Calculated properties

With r2SCAN, we obtain for β-Sn (space group I41/amd) (-1% biaxial strain in the (110) plane) a DOS within ~0.2 eV of EF of 0.438 states/eV per atom, a mean Fermi velocity ⟨vF⟩ of 13.38 10⁵ m/s, an orientationally averaged unscreened plasma frequency of 9.065 eV, a direction-averaged ρλ of 8.756 10⁻¹⁶ Ω m², a strain energy of 1.866 meV per atom and an average in-plane normal stress (+ tensile, − compressive) of -1.094 GPa. With HSE06, we obtain for SrMg4Sc (space group F-43m, cubic) (+2.4% [110] uniaxial strain) (remark: without LO-TO splitting) an ω_max(Γ) of 313 cm^-1. Calculations on InGa2BSb4 (space group Pm, monoclinic) (+2% equibiaxial strain in (001)) with r2SCAN yield a minimum optical phonon frequency ω_min at the Γ point (imaginary modes negative) of 39.56 cm^-1. Calculations on ordered Mg0.25Zn0.75O (space group R-3m, rhombohedral) with WC yield a theoretical smallest direct gap of 1.597 eV. Measurements on Mg0.25Zn0.75O (alloy, P63mc) find a band gap of 3.83 eV (film, optical absorption). Calculations on Cu2InAlSe4 (space group I-4, tetragonal) with PBEsol (remark: without LO-TO splitting) yield an ω_max(Γ) of 338 cm^-1. With SCAN, we obtain for NaNbS2 (space group P-6m2, hexagonal) (remark: doubtful: it includes the strain energy of another functional's geometry) an E_f of -1.4 eV atom⁻¹. Calculations on AlB2 (aluminum diboride) (space group P6/mmm, hexagonal) with r2SCAN (remark: without LO-TO splitting) yield an ω_max(Γ) of 997 cm^-1. In experiments on AlB2 (P6/mmm), the highest zone-centre phonon is 980 cm⁻¹ (hexagonal AlB2-type, Raman scattering). With r²SCAN+SOC, we obtain for ZnAl2SiP4 (space group I-42m, tetragonal) an average volume per atom of 20 A^3/atom.